Compound & Space group & Theory & V/N [Å³/atom] & experiment \\
\hline
hexagonal rhenium ruthenium boride (ReRu$_{2}$B$_{5}$) & P$\bar{6}$m2, #187 & r²SCAN & 9.2 & - \\
orthorhombic silver gold sulfide (AgAuS) & Cmcm, #63 & r2SCAN+rVV10 & 20.2 & - \\
trigonal Mg$_{2}$GeTeBr$_{4}$ & P3m1, #156 & r2SCAN+rVV10 & 28.1 & - \\
Zr2TiI6 & P21/m & r2SCAN+rVV10 & 32.2 & - \\
tetragonal potassium bromoplatinite (K$_{2}$PtBr$_{4}$) & P4/mmm, #123 & r2SCAN+rVV10 & 32.5 & - \\
trigonal NaKSO$_{4}$ & P3m1, #156 & HSE & 14.2 & volume 13.96 Å³/atom (diffraction) \\
L12 Ga$_{3}$Sc & Pm$\bar{3}$m, #221 & r²SCAN & 16.9 & volume 17.17 Å³/atom (diffraction) \\
monoclinic ThNa$_{2}$Ge$_{2}$O$_{7}$ & C2/c, #15 & r²SCAN & 14.7 & - \\
tetragonal bismuth scandium vanadium oxide (BiScV$_{2}$O$_{8}$) & I$\bar{4}$m2, #119 & r2SCAN+rVV10 & 12.9 & - \\
monoclinic copper magnesium fluoride (CuMgF$_{4}$) & P2$_{1}$/c, #14 & r²SCAN & 11.1 & - \\
triclinic Sr$_{2}$BC$_{3}$N$_{3}$ & P1, #1 & r²SCAN & 17.4 & - \\
tetragonal La$_{2}$YIr$_{2}$ intermetallic & P4/mbm, #127 & r²SCAN & 25.2 & - \\